Simulation summary

- hexagonal STi in P-6m2: r2SCAN meta-GGA ρ_calc 4.47 g/cc, atomization energy per atom 5.47 eV atom⁻¹, density of states at the Fermi energy 0.146 per eV per atom; vs observed: STi (rhombohedral, high temperature form): density = 4.5 g/cm³
- tetragonal CaO4 in P4/mmm: r2SCAN meta-GGA atomic volume 13.3 A^3/atom
- PtSbS in P213: DFT (PBE) atomic volume 20.6 A^3/atom
- monoclinic Co2CuFeS4 in C2: r2SCANh calculated energy band gap 1.32 eV
- Rb2HfF6 in Fm-3m: r2SCAN+rVV10 atomic volume 18.0 A^3/atom; vs observed: Rb2HfF6 (P-3m1): volume = 17.43 Å³/atom (diffraction)
- Cs2CrSe2 in Ibam: DFT (PBE) heat of formation -0.82 eV atom⁻¹
- orthorhombic INaO4 in Pbcn: r2SCAN meta-GGA ρ_calc 4.65 g/cc, energy relative to the most stable decomposition products 128 meV atom⁻¹, atomization energy per atom 2.96 eV atom⁻¹; vs observed: INaO4 (scheelite type, I41/a): density = 4.174 g/cm³ (single crystal, X-ray density, X-ray diffraction)
- rhombohedral AsBiSn4Te4 in R-3m: HSE06 hybrid DFT calculated energy band gap 0.00 eV
- monoclinic AuSbTe in C2/c: r2SCAN+rVV10 atomic volume 27.2 A^3/atom
- tetragonal F6MnNi in I4/m: r2SCAN+U atomic volume 12.9 A^3/atom
- Hf2Ir2PbBi in P-4m2: r2SCAN meta-GGA bulk modulus B 148 GPa
- hexagonal InMg in P-6m2: r2SCAN meta-GGA net magnetization 0.00 μB per atom
- CaCo2Si2 in I4/mmm: r2SCAN meta-GGA atomic volume 14.8 A^3/atom
- tetragonal Co4Ni in P4/mmm: r2SCAN meta-GGA atomic volume 10.9 A^3/atom
- (S2Cl3)2(SO4) in C2: PBE+D3 ρ_calc 2.13 g/cc
- tetragonal CaKSb in P4/nmm: r2SCAN meta-GGA atomic volume 39.1 A^3/atom
- hexagonal AuRbTe in P63/mmc: HSEsol heat of formation -0.72 eV atom⁻¹
- trigonal BaI2 in P-3m1: r2SCAN meta-GGA heat of formation -2.03 eV atom⁻¹; vs observed: BaI2 (Pnma): formation enthalpy = -605.5 kJ/mol (298.15 K, solution calorimetry)
- FeB-type SiZr: r2SCAN meta-GGA heat of formation -0.98 eV atom⁻¹; vs observed: formation enthalpy = -37 kcal/mol, or -0.802 eV/atom (FeB type, 298 K)
- monoclinic AuBrI2Rb in C2/m, nonmagnetic calculation: r2SCAN+rVV10 atomic volume 36.9 A^3/atom
- Bi2Ge2Te5 in P-3m1: DFT-LDA net magnetization 0.00 μB per atom
- tetragonal FeHfO6Sr2 in I-4c2: PBE+U atomic volume 13.0 A^3/atom
- cubic Fe3Zn in Fm-3m: r2SCAN meta-GGA ρ_calc 7.96 g/cc, atomization energy per atom 3.82 eV atom⁻¹, density of states at the Fermi energy 0.373 per eV per atom
- triclinic Be3ClFH4 in P1: HSE06 hybrid DFT calculated minimum direct band gap 7.25 eV, ρ_calc 1.31 g/cc